First-principles data

When gamma-CuBr (space group F-43m) is calculated with DFT (PBE), the calculated bandgap energy is 0.41 eV. As measured, CuBr (F-43m) has an optical gap of 2.96 eV (Z1).
When tetragonal ordered AlP₀.₅Sb₀.₅ (space group No. 115) (ε_[110] = +1.2%, uniaxial) is calculated with PBE0, the calculated bandgap energy is 1.86 eV.
We ran DFT (PBE) on Na2O (space group Fm-3m) and found that its calculated bandgap energy is 1.88 eV.
We ran B3PW91 on half-Heusler HfPdSn (space group No. 216) and found that its calculated bandgap energy is 1.13 eV.
We ran HSE06@PBE on CaCl2 (space group Fm-3m) and found that its calculated bandgap energy is 6.44 eV. Experiment gives CaCl2 (Pnnm) a band gap of 10.5 eV (single crystal, XPS and quantum yield).
When tetragonal Ir1 Nb1 Pt1 Ru1 (space group No. 99) is calculated with DFT (r2SCAN), the calculated bandgap energy is 0.00 eV.
We ran optB88-vdW on NaCl-type strontium monoselenide (-1.5% (001) biaxial strain) and found that its calculated bandgap energy is 2.09 eV. In experiments on unstrained SrSe (NaCl type, Fm-3m), the optical gap is 3.73 eV (300 K, absorption edge).
When trigonal As2 Cd2 Sr1 (space group No. 164) is calculated with DFT (PBEsol), the calculated bandgap energy is 0.18 eV.
We ran DFT (PBEsol) on α-GeTe (space group R3m) (+2.4% biaxial strain in the (0001) plane, other dimensions held) and found that its calculated bandgap energy is 0.54 eV. Experiment gives unstrained GeTe (distorted rock salt, R3m) a band gap of 0.6 eV.
When zinc telluride (under 4.5 GPa pressure) is calculated with GW (G₀W₀@PBE), the calculated bandgap energy is 2.70 eV. Experiment gives ZnTe (zincblende, F-43m) at ambient pressure a band gap of 2.28 eV (300 K).
We ran DFT (PBE) on hexagonal Al1 Cu1 (space group No. 187) and found that its calculated bandgap energy is 0.00 eV. Experiment gives Al1 Cu1 (C2/m) a band gap of 0 eV (metallic, no gap).
When AlBN2 (space group P-4m2) (+2% biaxial strain in the (110) plane, other dimensions held) is calculated with HSE06@PBE, the calculated bandgap energy is 4.42 eV.
We ran DFT (PBEsol) on B2 RhGa (space group Pm-3m) and found that its calculated bandgap energy is 0.00 eV.
When L11 PtCu is calculated with WC, the calculated bandgap energy is 0.00 eV.
We ran HSE06@PBE on GaAl2P2N (space group I-4m2) and found that its calculated bandgap energy is 1.21 eV.
We ran HSE06@PBE on cubic sodium tetraselenoantimonate (+1% (001) biaxial strain) and found that its calculated bandgap energy is 2.00 eV.